DFT results

At the PET-OMat-S (machine-learned potential) level, scandium indium gallium nitride (ScInGaN3) [C2/m] (remark: without LO-TO splitting) shows a maximum zone-center phonon frequency (no LO-TO splitting) of 626 cm^-1.
According to PBEsol, Al4P2AsSb [Pmm2] (uniaxial [001] strain of -1.5%) (remark: without LO-TO splitting) has a maximum zone-center phonon frequency (no LO-TO splitting) of 402 cm^-1.
At the MACE-MPA-0 (machine-learned potential) level, GaB2P3 [P3m1] (remark: without LO-TO splitting) shows a maximum zone-center phonon frequency (no LO-TO splitting) of 624 cm^-1.
According to LDA, a sheet of SnSSe (remark: without LO-TO splitting) has a maximum zone-center phonon frequency (no LO-TO splitting) of 344 cm^-1.
At the PET-MAD-S 1.6 (machine-learned potential) level, scandium nitride (ScN) [Fm-3m] (keeping the NbN lattice) (remark: without LO-TO splitting) shows a maximum zone-center phonon frequency (no LO-TO splitting) of 401 cm^-1. As measured, ScN (Fm-3m) has a highest zone-centre phonon of 340.7 cm⁻¹ (film, spectroscopic ellipsometry).
At the PBEsol level, Ca2ZrTiO6 [Fm-3m] (remark: without LO-TO splitting) shows a maximum zone-center phonon frequency (no LO-TO splitting) of 886 cm^-1.
According to PBE+D3(BJ), wurtzite InN [P63mc] (remark: without LO-TO splitting) has a maximum zone-center phonon frequency (no LO-TO splitting) of 541 cm^-1. When InN (F-43m) is measured, the highest zone-centre phonon is 457 cm⁻¹ (film, Raman scattering).
At the PBEsol level, In2AlAs2Sb [P3m1] (at p = 2 GPa) (remark: without LO-TO splitting) shows a maximum zone-center phonon frequency (no LO-TO splitting) of 352 cm^-1.
At the PBE level, CsLaS2 [R-3m] (remark: without LO-TO splitting) shows a maximum zone-center phonon frequency (no LO-TO splitting) of 235 cm^-1.
According to PBE, 4H-SiC (+1% biaxial strain parallel to (0001)) (remark: without LO-TO splitting) has a maximum zone-center phonon frequency (no LO-TO splitting) of 885 cm^-1. Experimentally, unstrained SiC (3-layer polytype, F-43m) has a highest zone-centre phonon of 795 cm⁻¹ (Raman).
According to PBEsol, GaAlAs2 [P3m1] (-0.8% biaxial strain in the (0001) plane) (remark: without LO-TO splitting) has a maximum zone-center phonon frequency (no LO-TO splitting) of 360 cm^-1.
According to PET-OMAD-S (machine-learned potential), CsCl-type ZrRu (+2.4% biaxial strain parallel to (001)) (remark: without LO-TO splitting) has a maximum zone-center phonon frequency (no LO-TO splitting) of 165 cm^-1.